| crystal | symmetry | system | functional | remark | result | experimental value |
|---|---|---|---|---|---|---|
| MgCd2ZnSO3 | Pm, no. 6 | +1.6% uniaxial strain along [010] | hybrid DFT (HSE06) | - | computed smallest direct gap 1.819 eV; energy relative to the unstrained cell 1.098 meV/atom; uniaxial stress, positive in tension 1.386 GPa | - |
| TaBiO5 | P4/n, no. 85 | - | MACE-MPA-0 (machine-learned potential) | - | volume 15 Å³ per atom | - |
| InGa5P3Sb3 | P3m1, no. 156 | - | DFT (PBEsol) | without LO-TO splitting | top optical phonon 347 cm⁻¹ | - |
| CdZnSSe | P-4m2 | - | DFT (PBEsol) | doubtful | mean electronic relative permittivity 7.034; long-wavelength refractive index (mean over directions) 2.652 | - |
| B2 AuMg | Pm-3m, no. 221 | +0.75% biaxial strain in the (001) plane | HSE12+SOC | doubtful: the k-mesh, or the interpolation on it, may be too coarse | volume 18 Å³ per atom | unstrained AuMg (Pm-3m): volume = 17.48 Å³/atom (diffraction) |
| Zr6PdSb | Pm-3, no. 200 | - | DFT (r2SCAN) | - | volume 21 Å³ per atom | - |
| MgZnTh2N4 | Pmm2 | - | DFT (PBEsol) | - | bulk modulus 109 GPa | - |
| BaAu2GaGe | I-4m2, no. 119 | - | DFT (r2SCAN) | - | energy of formation -0.6 eV per atom | - |